Simulation summary

| Crystal | Symmetry | System | Functional | Remark | Volume [Å³ per atom] | measured |
|---|---|---|---|---|---|---|
| AlScYN₃ | P3m1 | - | PET-MAD-S 1.6 (machine-learned potential) | - | 11 | - |
| Sb | Fm-3m | - | revPBE | - | 28 | volume 24.49 Å³/atom (diffraction) |
| VSi | Amm2 | +0.5% uniaxial strain along [001] | MACE-MPA-0 (machine-learned potential) | doubtful: it relaxed to a cell whose proportions differ from the given one's by over 8% | 13 | - |
| NbTiBaKO₆ | F4̄3m | - | MACE-MPA-0 (machine-learned potential) | - | 13 | - |